Simulation summary

| Crystal | Symmetry | Case | Method | Remark | Result | expt. |
|---|---|---|---|---|---|---|
| Ga1 P2 Rb3 | C2/c | - | PBE | - | energy of formation -0.37 eV/atom | - |
| zincite (zinc(II) oxide) | - | uniaxial strain ε = +1.2% along [0001] | Tersoff (force field) | - | volume 11.8 Å³/atom | unstrained ZnO (P63mc): volume = 11.90 Å³/atom (293 K, diffraction) |
| Ga2BAl3N6 | P31m | +2% biaxial strain in the (0001) plane | revPBE | - | computed smallest direct gap 3.031 eV | - |
| scheelite strontium tungstate | - | at 10 GPa | rVV10 | doubtful | hole mass (harmonic mean over directions) 2.221 m_e | - |
| Ti2Mo2SeTe7 | P3m1 | -1.6% biaxial strain in the (0001) plane | rev-vdW-DF2 | - | density of states within about 0.4 eV of the Fermi level 0.524 states/eV per atom; energy relative to the unstrained cell 4.923 meV/atom; mean in-plane stress, positive in tension -1.815 GPa | - |
| fcc copper | - | - | PBE+SOC | - | density of states within about 0.2 eV of the Fermi level 0.311 states/eV per atom; mean Fermi velocity 10.79 10⁵ m/s | - |
| Ga2 Pt2 Sr1 Zr1 | Imm2 | at 0.5 GPa | PBE | - | lattice constant a 4.121 Å; lattice constant b 8.286 Å; lattice constant c 7.251 Å; density 9.503 g/cm³; mean distance to the nearest neighbour 2.703 Å; mean distance from the Zr site to its 8 nearest neighbours 2.873 Å | - |
| Al3 Co1 | P4/mmm | - | PBE | - | bulk modulus 105 GPa | - |
| Ga1 Ni6 Sn1 | P6̄m2 | - | PBE | - | volume 12.3 Å³/atom | - |
| Ge2 Pd1 Pt1 | Pmc2₁ | - | MACE-MPA-0 (machine-learned potential) | - | energy of formation -0.48 eV/atom | - |
| ordered ReS₁.₅Se₀.₅ | - | two-dimensional crystal | revPBE | - | density of states within about 0.2 eV of the Fermi level 0.283 states/eV per atom | - |
| C3 Ta1 V1 W1 | P3m1 | - | MS2 | - | density of states within about 0.2 eV of the Fermi level 0.465 states/eV per atom | - |
| Cr1 Li1 S2 | P3̄m1 | - | PBE | not the ground state | computed band gap 0.56 eV | - |
| Fe3Co2Pt | P-3m1 | - | EAM (force field) | without LO-TO splitting | top optical phonon 294 cm-1 | - |
| Fe5 Si3 | P6₃/mcm | - | PBE | - | density of states within about 0.4 eV of the Fermi level 0.858 states/eV per atom; spin polarisation near the Fermi level -43.62 %; largest spin moment on one atom 1.810 μB | ordered moment = 1.55 μB (Mn5Si3 type, for Fe, other of two inequivalent Fe sites) |
| TiPtSi | Pnma | +3% biaxial strain in the (001) plane | PBEsol | - | volume 15.1 Å³/atom | - |